With HSE06@PBE, we obtain for ZrWO5 (I4mm) a calculated direct band gap of 3.164 eV.

Calculations on GeSiO4 (#65) (biaxially strained by +1.6% in the (001) plane) with HSE06@PBE yield a calculated direct band gap of 4.830 eV.

With mBJ, we obtain for YAgF4 (#166) a calculated direct band gap of 5.104 eV.

Calculations on a two-dimensional crystal of In3GaSe3S (under an in-plane biaxial strain of -1.5%) with DFT-PBEsol yield a calculated direct band gap of 1.597 eV.

Calculations on SrSc2TiO6 (P4/mmm) with DFT-PBEsol yield a calculated direct band gap of 0.241 eV.

With PBE0@PBE, we obtain for GeSiC2 (#187) (biaxially strained by -0.75% in the (0001) plane) a calculated direct band gap of 3.033 eV.

Calculations on cubic cesium zirconium iodide with hybrid DFT (HSE06) yield a calculated direct band gap of 2.672 eV.

Calculations on Y2CdSe4 (#227) with WC yield a calculated direct band gap of 0.500 eV.

Calculations on willemite-II silicon nitride (#220) (biaxially strained by -1.5% in the (111) plane) with PBE0@PBE yield a calculated direct band gap of 6.349 eV. Measurements on unstrained Si3N4 (cubic spinel, Fd-3m) find a band gap of 4.8 eV (powder, soft X-ray absorption and emission spectroscopy).

Calculations on anti-Ruddlesden–Popper Ca4As2O with DFT (r2SCAN) yield a calculated direct band gap of 1.819 eV.

With HSE06@PBE, we obtain for NaAuRe2O8 (I-4) a calculated direct band gap of 2.657 eV.

With HSE06@PBE, we obtain for a sheet of Bi2Te3 (+3% uniaxial strain along a shortest lattice vector, other dimensions held) a calculated direct band gap of 1.665 eV.

With PBE+rVV10L, we obtain for tantalum pentoxide (#65) (biaxially strained by -0.5% in the (100) plane) a calculated direct band gap of 2.819 eV. As measured, unstrained Ta2O5 (Amm2) has a band gap of 4.0 eV (powder, diffuse reflectance).

With DFT-PBEsol, we obtain for HfZrO4 (Pc) (-1% biaxial strain in the (001) plane) a calculated direct band gap of 4.165 eV.

Calculations on Zn2PCl (#156) (biaxially strained by +3% in the (0001) plane) with hybrid DFT (HSE06) yield a calculated direct band gap of 0.522 eV.

With HSE06@PBE, we obtain for GaAl4As5 (#44) a calculated direct band gap of 2.140 eV.

Calculations on LiAg3Cl4 (P-43m) with hybrid DFT (HSE06) yield a calculated direct band gap of 3.443 eV.

Calculations on ScIn2AlO6 (#146) ([0001] axis strained uniaxially by +2%) with DFT-PBE yield a calculated direct band gap of 2.216 eV.

With MS2, we obtain for cubic perovskite lead metastannate a calculated direct band gap of 3.133 eV. In the lab, PbSnO3 (Fd-3m) shows a band gap of 2.8 eV (powder, UV-vis diffuse reflectance).

With WC, we obtain for lanthanum copper oxyselenide (#129) ([100] axis strained uniaxially by -2%) a calculated direct band gap of 1.413 eV. Experimentally, unstrained LaCuOSe (P4/nmm) has a band gap of 2.8 eV (powder, diffuse reflectance absorption edge).

With hybrid DFT (HSE06), we obtain for Al4PAs3 (#160) a calculated direct band gap of 2.905 eV.

Calculations on BaMoS4 (#88) (uniaxial strain ∥ [001]: -3%, transverse dimensions constant) with DFT-PBEsol yield a calculated direct band gap of 0.957 eV.

With HSE06@PBE, we obtain for Zr2SnPtS8 (C2/m) a calculated direct band gap of 1.319 eV.

With AM05, we obtain for Ba2ZrTiO6 (#225) ([110] axis strained uniaxially by -1%) a calculated direct band gap of 2.261 eV.